Simulation summary

orthorhombic CoMoO₅P [No. 58] was studied in r2SCAN+U, where its energy of formation equals -2.06 eV per atom. orthorhombic AuK₂Sb [No. 63] was studied in r²SCAN, where its computed band gap equals 1.22 eV. tetragonal Sc₂Si₂TiV [No. 115] was studied in PBE, where its volume equals 17.4 Å³ per atom. Within HSEsol, AgCd2InS4 [Cm] is found to have a computed band gap of 1.19 eV. KAuHfTe3 [P21/m] was studied in r²SCAN, where its volume equals 30.8 Å³ per atom. Within r²SCAN, monoclinic AsCuFeO₅ [No. 15] is found to have a largest atomic moment of 3.90 μB, a magnetisation of 0.00 T and a lead of parallel spins over the best other order of -63 meV per magnetic atom. Within r²SCAN, ScRu2Cu3Zn4 [P4/mmm] is found to have a volume of 13.5 Å³ per atom. Within r2SCAN+rVV10, orthorhombic AcAsSb [No. 64] is found to have a net moment of 0.00 μB per atom. Within r²SCAN, brownmillerite-type GaMnO₅Sr₂ is found to have a net moment of 0.00 μB per atom. Within PBE, orthorhombic GdN₅Sn₃ [No. 63] is found to have a volume of 13.2 Å³ per atom. Within HSE06, orthorhombic AsS₆Sb₃ [No. 26] is found to have a computed band gap of 1.45 eV. Within HSE06, tetragonal CsInSe₂ [No. 119] is found to have a computed least direct gap of 2.09 eV. tetragonal Cu₂F₆Li [No. 136] was studied in r²SCAN, where its computed least direct gap equals 0.37 eV. Within r2SCANh, rhombohedral Ba₂BiLuO₆ [No. 148] is found to have a computed band gap of 3.32 eV. As measured, CNNbTi (alloy, Fm-3m) has a Young's modulus of 460 GPa (sound velocity). Within r²SCAN, rhombohedral CNNbTi [No. 160] is found to have a shear modulus of 188.5 GPa and a Young's modulus of 466 GPa. Experiment gives AgTe2Y (P-421m) a density of 6.45 g/cm³ (tetragonal, AgGdTe2 type, X-ray). Within r2SCAN+rVV10, tetragonal AgTe₂Y [No. 113] is found to have a density of 6.39 g/cm³, an energy above competing phases of 2 meV/atom and a cohesive energy of 4.20 eV/atom. Within r2SCAN+rVV10, monoclinic As₂PtSi₂ [No. 9] is found to have a shear modulus of 78 GPa and a Young's modulus of 194 GPa. monoclinic lithium indium diphosphate (LiInP₂O₇) [No. 4] was studied in HSE06, where its volume equals 12.8 Å³ per atom. Within r²SCAN, orthorhombic Fe₂NNaO₂ [No. 36] is found to have a density of 3.90 g/cm³ and a cohesive energy of 4.62 eV/atom. tetragonal Ba₃CoFeO₇ [No. 107] was studied in r²SCAN, where its energy of formation equals -2.19 eV per atom. Within r²SCAN, ThTi2N4 [Fd-3m] is found to have an energy of formation of -1.55 eV per atom. Within r2SCAN+U, RbFe2Cl6 [P-6m2] is found to have a computed least direct gap of 0.73 eV. Within r2SCAN+U, triclinic AgCoF₆ [No. 2] is found to have a computed least direct gap of 0.90 eV. Measurements on Re (P63/mmc) find a shear modulus of 178.8 GPa (single crystal, Hill average of measured single-crystal constants) and a Young's modulus of 461 GPa (polycrystal, 293 K, as wrought). Within r²SCAN, hexagonal close-packed rhenium is found to have a shear modulus of 182 GPa and a Young's modulus of 472 GPa.